Computed values

Within revPBE, CsCl-type TiRu is found to have a C44 of 87.67 GPa, a Hill-averaged Poisson ratio of 0.279, a longitudinal sound velocity v_l (polycrystalline) of 6.518 km s⁻¹, a transverse elastic wave velocity in the polycrystal of 3.610 km s⁻¹ and a Debye temperature from elastic wave velocities of 486.4 K.

Within DFT (PBE), beta-moly disilicide is found to have a C44 of 141.2 GPa.

Fe2Co3Pt7Ni2 (space group P4mm, no. 99) was studied in EAM (force field), where its C44 equals 91.20 GPa, its Hill-averaged Poisson ratio equals 0.375, its longitudinal sound velocity v_l (polycrystalline) equals 4.291 km s⁻¹, its transverse elastic wave velocity in the polycrystal equals 1.918 km s⁻¹ and its Debye temperature from elastic wave velocities equals 275.6 K.

Within SevenNet-l3i5 (machine-learned potential), ordered Sn0.2Si0.8C (space group P3m1, no. 156) is found to have a C44 of 94.43 GPa, a Hill-averaged Poisson ratio of 0.271, a Vickers hardness H_V from an empirical formula of 16.63 GPa, a longitudinal sound velocity v_l (polycrystalline) of 9.174 km s⁻¹, a transverse elastic wave velocity in the polycrystal of 5.141 km s⁻¹ and a Debye temperature from elastic wave velocities of 752.5 K.

Ta3Co3Ge2Si (space group P-6, no. 174) was studied in PET-OMat-S (machine-learned potential), where its C44 equals 117.3 GPa, its Hill-averaged Poisson ratio equals 0.316, its longitudinal sound velocity v_l (polycrystalline) equals 5.197 km s⁻¹, its transverse elastic wave velocity in the polycrystal equals 2.697 km s⁻¹ and its Debye temperature from elastic wave velocities equals 373.2 K.

wurtzite gallium(III) nitride (fixed AlN cell) was studied in PET-OMat-S (machine-learned potential), where its C44 equals 96.29 GPa, its Hill-averaged Poisson ratio equals 0.313, its longitudinal sound velocity v_l (polycrystalline) equals 7.897 km s⁻¹, its transverse elastic wave velocity in the polycrystal equals 4.120 km s⁻¹ and its Debye temperature from elastic wave velocities equals 624.1 K. When unstrained GaN (P63mc) is measured, the Poisson's ratio is 0.183 (298 K), the longitudinal speed of sound is 7.799 km/s (single crystal, average of measured single-crystal elastic constants) and the transverse speed of sound is 4.444 km/s (single crystal, average of measured single-crystal elastic constants). When unstrained GaN (wurtzite, P63mc) is measured, the C44 is 105 GPa (single crystal, bulk) and the Debye temperature is 600 K.

Within MACE-MPA-0 (machine-learned potential), titania (space group P3_221, no. 154) is found to have a C44 of 15.68 GPa, a Hill-averaged Poisson ratio of 0.300, a longitudinal sound velocity v_l (polycrystalline) of 4.975 km s⁻¹, a transverse elastic wave velocity in the polycrystal of 2.660 km s⁻¹ and a Debye temperature from elastic wave velocities of 327.4 K. In the lab, TiO2 (phase not stated) shows a transverse speed of sound of 5.13 km/s (298 K). In the lab, TiO2 (rutile, P42/mnm) shows a Poisson's ratio of 0.278, a longitudinal speed of sound of 9.262 km/s (single crystal, 298 K, Hill average from single-crystal constants, ultrasonic pulse) and a Debye temperature of 780 K (low-temperature limit).

La6MgInC2 (space group P4/mmm) was studied in SevenNet-0 (machine-learned potential), where its C44 equals 15.62 GPa.

Within EAM (force field), CoAg2Cu5 (space group P3m1, no. 156) is found to have a C44 of 25.81 GPa.

La4Zr3O12 (space group R-3, no. 148) was studied in MACE-MPA-0 (machine-learned potential), where its C44 equals 70.80 GPa.

Within rigid-ion Morse (force field), MgZnGe2O6 (space group R3, no. 146) is found to have a C44 of 59.95 GPa, a Hill-averaged Poisson ratio of 0.295, a longitudinal sound velocity v_l (polycrystalline) of 7.432 km s⁻¹, a transverse elastic wave velocity in the polycrystal of 4.004 km s⁻¹ and a Debye temperature from elastic wave velocities of 621.3 K.

Within PET-OMat-S (machine-learned potential), RuCuAl4 (space group P4/mmm, no. 123) is found to have a C44 of 44.81 GPa, a Hill-averaged Poisson ratio of 0.291, a longitudinal sound velocity v_l (polycrystalline) of 6.188 km s⁻¹, a transverse elastic wave velocity in the polycrystal of 3.361 km s⁻¹ and a Debye temperature from elastic wave velocities of 435.7 K.

Within PET-OMAD-S (machine-learned potential), Ga3P2As (space group P3m1) is found to have a C44 of 37.51 GPa, a Hill-averaged Poisson ratio of 0.258, a Vickers hardness H_V from an empirical formula of 6.393 GPa, a longitudinal sound velocity v_l (polycrystalline) of 5.327 km s⁻¹, a transverse elastic wave velocity in the polycrystal of 3.043 km s⁻¹ and a Debye temperature from elastic wave velocities of 365.2 K.

La2CuIn (space group P4/mmm, no. 123) was studied in MACE-MPA-0 (machine-learned potential), where its C44 equals 26.48 GPa, its Hill-averaged Poisson ratio equals 0.318, its longitudinal sound velocity v_l (polycrystalline) equals 3.187 km s⁻¹, its transverse elastic wave velocity in the polycrystal equals 1.646 km s⁻¹ and its Debye temperature from elastic wave velocities equals 181.7 K.

BaSr2Ti3O9 (space group P-3m1) was studied in rigid-ion Morse (force field), where its C44 equals 80.09 GPa, its Hill-averaged Poisson ratio equals 0.266, its longitudinal sound velocity v_l (polycrystalline) equals 7.332 km s⁻¹, its transverse elastic wave velocity in the polycrystal equals 4.142 km s⁻¹ and its Debye temperature from elastic wave velocities equals 593.7 K.

Mn2CoNiSb2 (space group R3m) was studied in MACE-MPA-0 (machine-learned potential), where its C44 equals 58.81 GPa, its Hill-averaged Poisson ratio equals 0.262, its longitudinal sound velocity v_l (polycrystalline) equals 5.003 km s⁻¹, its transverse elastic wave velocity in the polycrystal equals 2.841 km s⁻¹ and its Debye temperature from elastic wave velocities equals 365.4 K.